- orthorhombic Sc₂Pt₃Si₂ (Pbam, orthorhombic): PW91 N(E) within ~0.4 eV of EF 0.237 states/eV per atom
- Sn5Cd3O8 (P4mm): rVV10 N(E) within ~0.4 eV of EF 0.325 states/eV per atom
- HfNb5C3Ge3 (P3m1): DFT-PBE (remark: doubtful: it includes the strain energy of another functional's geometry) ΔEf 0.17 eV/atom
- orthorhombic TiSi (Cmmm, orthorhombic): DFT-PBE V/N 14.6 Å³/atom
- rhombohedral MnSnSe₃ (R3, rhombohedral), -1% uniaxial deformation along [0001]: DFT-PBE net magnetic moment μ 0.69 Bohr magnetons per atom
- orthorhombic CaPbZr₂O₆ (Pmm2, orthorhombic): PBE+U (remark: doubtful) directionally averaged hole effective mass (harmonic mean) 2.442 m_0
- SnSe₂, 2D sheet, +6% in-plane biaxial strain: optB88-vdW energy difference ΔE with respect to the unstrained lattice 62.21 meV atom⁻¹, average in-plane stress (tensile positive) 3.381 N/m
- tetragonal HfGeO₄ (P4̄m2, tetragonal): SevenNet-l3i5 (machine-learned potential) V/N 10.8 Å³/atom; vs measured: HfGeO4 (I41/a): volume 10.34 Å³/atom (diffraction)